Simulation summary

ordered In$_{0.5}$Ga$_{0.5}$P$_{0.75}$As$_{0.25}$, slab cut parallel to the (11$\bar{2}$0) plane, thickness ≈ 10 Å, indices referred to the ordered cell, N substituted for the outermost As by DFT-PBEsol => electron affinity 4.07 eV
Cs2CeCl6 (cesium hexachlorocerate(IV)) (Fm-3m) by DFT-HSE06 => V/N 35.8 Å^3/atom [lab value: Cs2CeCl6 (P-3m1): volume 32.48 Å³/atom (diffraction)]
ordered Zr$_{0.5}$Ti$_{0.5}$N (010) (C2/m, monoclinic), 4.7 Å thick by optB88-vdW => E$_{vac}$ − E$_F$ 3.46 eV
full-Heusler HfNi2Sn (Fm-3m), (110) surface, 11.0 Å film by r²SCAN+rVV10 => average DOS within approximately ±0.2 eV of the Fermi level 0.685 states/eV per atom
double perovskite Sr$_2$CaMoO$_6$, Ta substitutional on Mo ($\mathrm{Ta_{Mo}}$), 1/4 substitution by DFT-r2SCAN => a-axis lattice constant 5.761 angstrom, unit cell dimension b 5.902 angstrom, unit-cell parameter c 10.02 angstrom, mean dopant-site bond length (CN = 6) 1.985 angstrom, relative variation of the volume per atom 1.031 %
La3 Y2, slab cut parallel to the (10$\bar{1}$1) plane, t$_{film}$ ≈ 9 Å, surface ∥ parent {733}_cubic by DFT-PBEsol => average DOS within approximately ±0.2 eV of the Fermi level 1.739 states/eV per atom
As1 P1 S1 Te2 (C2/m, monoclinic) by LDA (VWN) => conduction-band effective mass 0.08 m0
C1 Cr1 Ga1 Nb1 (P6$_3$mc, hexagonal) by TM => average DOS within approximately ±0.4 eV of the Fermi level 0.664 states/eV per atom
Cr3 Ge2 V3 (10$\bar{1}$0) (R32, rhombohedral), 5.6 Å thick by DFT-r2SCAN (remark: doubtful) => E$_{vac}$ − E$_F$ 4.04 eV
Al3 Ni5 (Cmmm, orthorhombic), Au substitutional on Ni ($\mathrm{Au_{Ni}}$) (next to 6 Al and 6 Ni), 1/20 substitution by PET-OMat-S (machine-learned potential) => substitutional energy 0.66 eV
Zr4AlGe7 (C2) by DFT (LDA) => average DOS within approximately ±0.4 eV of the Fermi level 0.238 states/eV per atom
UMnO4 (Imma) by DFT-r2SCAN => highest spin moment of any atom 4.382 Bohr magnetons
titanium(II) selenide (TiSe) (P$\bar{6}$m2, hexagonal), (11$\bar{2}$0) facet, 6.7 Å thick by DFT-r2SCAN => mean NN distance 2.528 angstrom, slab thickness d between the centres of the outermost atoms 5.665 angstrom, minimum interatomic distance 2.501 angstrom
F3 In1 O3 Tl2 W1 (R3, rhombohedral) by DFT-r2SCAN (remark: doubtful) => conduction-band effective mass 1.93 m0
Al1 Y4 Zn3 (Pmmm, orthorhombic), neutral C interstitial defect ($\mathrm{C_{i}}$), 32 atoms/cell by DFT-r2SCAN => largest displacement of a host atom 0.154 angstrom
Ga1 Hf4 Si3 Ta4 (P2, monoclinic) by DFT-PBEsol => average DOS within approximately ±0.4 eV of the Fermi level 0.491 states/eV per atom, Hill shear modulus 120.9 GPa, Young's modulus (Voigt–Reuss–Hill average) 296.2 GPa, maximum zone-centre phonon frequency ω$_{max}$ of the modelled cell 388.9 1/cm, alloy formation enthalpy from the Ima2 parent compounds HfTaGa and HfTaSi -3.286 meV per atom, polycrystalline Poisson's ratio ν (Hill average) 0.225
ordered InP$_{0.4}$As$_{0.4}$Sb$_{0.2}$ (Cm, monoclinic) by DFT-HSE06 => theoretical largest gap near E$_F$ 0.440 eV, theoretical E$_{gap}$ (HOMO-LUMO) 0.440 eV
Y2Ir3GaSi4 (P-4m2) by DFT-r2SCAN => average DOS within approximately ±0.4 eV of the Fermi level 0.441 states/eV per atom
KBaHgSb (F-43m), (110) surface, 11.6 Å film by N12-SX => valence band maximum below the vacuum level 2.98 eV
I5 In4 Rb1 (110) (I4/m, tetragonal), 7.7 Å thick by DFT-PBEsol => electron affinity 2.85 eV
Au1 Pt2 Te3 (0001) (P$\bar{3}$m1, trigonal), 5.1 Å thick by DFT-PBEsol => theoretical energy band gap 0.00 eV
ordered LuCuCoAs$_{0.5}$P$_{1.5}$ (C2, monoclinic) by PBEsol+DMFT => theoretical energy band gap 0.00 eV
SrCu2Se2 (P-3m1), (10-11) surface, 9.5 Å film by DFT-PBEsol => electron affinity 2.88 eV
Ag1 Al2 Fe1 Rh4 (P4/mmm, tetragonal) by DFT-HSE06 => average DOS within approximately ±0.4 eV of the Fermi level 0.253 states/eV per atom, spin polarization near the Fermi level -27.73 %, highest spin moment of any atom 3.693 Bohr magnetons